* PbSi3Ge4 (space group P3m1): GGA-PBEsol density 5.163 g/cm³, mean distance to the nearest neighbour 2.436 Å, lattice constant a 4.010 Å, lattice constant c 26.88 Å, mean distance from the Pb site to its 4 nearest neighbours 2.652 Å
* HfSn4S10 (space group P-3m1): PBE+D3(BJ) density 4.828 g/cm³, mean distance to the nearest neighbour 2.572 Å, lattice constant a 3.652 Å, lattice constant c 28.99 Å, mean distance from the Hf site to its 6 nearest neighbours 2.548 Å
* MoZrN2 (space group P4/mmm): GGA-PBEsol density 8.253 g/cm³, mean distance to the nearest neighbour 2.210 Å, lattice constant a 3.125 Å, lattice constant c 4.434 Å, mean distance from the Mo site to its 6 nearest neighbours 2.212 Å
* TlBiO3 (space group Pbcm): GGA-PBEsol density 8.881 g/cm³, mean distance to the nearest neighbour 2.119 Å, lattice constant a 6.265 Å, lattice constant b 10.50 Å, lattice constant c 5.243 Å, mean distance from the Bi site to its 4 nearest neighbours 2.038 Å
* monoclinic YSc2Al3N6 (space group Cm): GGA-PBEsol density 4.592 g/cm³, mean distance to the nearest neighbour 2.091 Å, lattice constant a 15.91 Å, lattice constant b 3.077 Å, lattice constant c 5.380 Å, β of the conventional cell 109.3 °
* tetragonal Co4FePt3 (space group I4/mmm): GGA-PBEsol density 14.57 g/cm³, mean distance to the nearest neighbour 2.595 Å, lattice constant a 5.251 Å, lattice constant c 7.251 Å, mean distance from the Co site to its 12 nearest neighbours 2.605 Å
* tetragonal CdSnSe2 (space group P4mm): rev-vdW-DF2 (remark: doubtful) density 5.933 g/cm³
* HfSiC2 (space group Pmm2): rev-vdW-DF2 density 7.696 g/cm³, mean distance to the nearest neighbour 1.836 Å, lattice constant a 2.650 Å, lattice constant b 3.066 Å, lattice constant c 6.124 Å, mean distance from the Hf site to its 4 nearest neighbours 2.464 Å
* rhombohedral Y3InN4 (space group R-3m): DFT-LDA density 6.707 g/cm³, mean distance to the nearest neighbour 2.377 Å, lattice constant a 3.398 Å, lattice constant c 32.50 Å, mean distance from the In site to its 6 nearest neighbours 2.357 Å
* SnSe2 (space group Pa-3): GGA-PBE density 5.884 g/cm³, mean distance to the nearest neighbour 2.781 Å, lattice constant a 6.784 Å, mean distance from the Se site to its 3 nearest neighbours 2.781 Å [experimental value: SnSe2 (trigonal, P-3m1): density = 6.01 g/cm³]
* alpha-PbO2-type SnO2 (space group Pbcn): GGA-PBEsol density 6.970 g/cm³, mean distance to the nearest neighbour 2.043 Å, lattice constant a 4.748 Å, lattice constant b 5.757 Å, lattice constant c 5.254 Å, mean distance from the Sn site to its 6 nearest neighbours 2.077 Å [experimental value: a = 4.714, b = 5.727, c = 5.214 Å (powder, X-ray diffraction, on the paper's own axes); SnO2 (cassiterite, P42/mnm): density = 6.992 g/cm³ (X-ray density)]
* monoclinic InB3Al2N6 (space group Cm): GGA-PBEsol density 4.391 g/cm³, mean distance to the nearest neighbour 1.660 Å, lattice constant a 11.29 Å, lattice constant b 2.830 Å, lattice constant c 7.137 Å, β of the conventional cell 108.9 °
* Ga2AlN3 (space group I-4m2): GGA-PBEsol density 5.215 g/cm³, mean distance to the nearest neighbour 1.921 Å, lattice constant a 3.155 Å, lattice constant c 13.34 Å, mean distance from the N site to its 4 nearest neighbours 1.930 Å
* triclinic LaMnCrIr2As12 (space group P-1): GGA-PBE density 8.041 g/cm³, mean distance to the nearest neighbour 2.470 Å, lattice constant a 7.411 Å, lattice constant b 7.430 Å, lattice constant c 7.440 Å, mean distance from the Cr site to its 6 nearest neighbours 2.459 Å
* InGaAlN3 (space group P3m1): GGA-PBE density 5.502 g/cm³, mean distance to the nearest neighbour 1.958 Å, lattice constant a 3.293 Å, lattice constant c 8.146 Å, mean distance from the N site to its 4 nearest neighbours 2.027 Å
* pyrochlore La2Ti2O7 (space group Fd-3m), uniaxial strain ε = -3% along [110]: GGA-PBE density 5.674 g/cm³, mean distance to the nearest neighbour 2.058 Å, shortest distance from Ti to its first shell of neighbours 1.954 Å, longest distance from Ti to its first shell of neighbours 2.018 Å, mean transverse strain 0.866 % [experimental value: unstrained La2Ti2O7 (P21): density = 5.6 g/cm³]